First-principles data

ZrNCl (space group R-3m) by HSE06 => calculated bandgap 2.72 eV; vs experimental value: band gap = 2.5 eV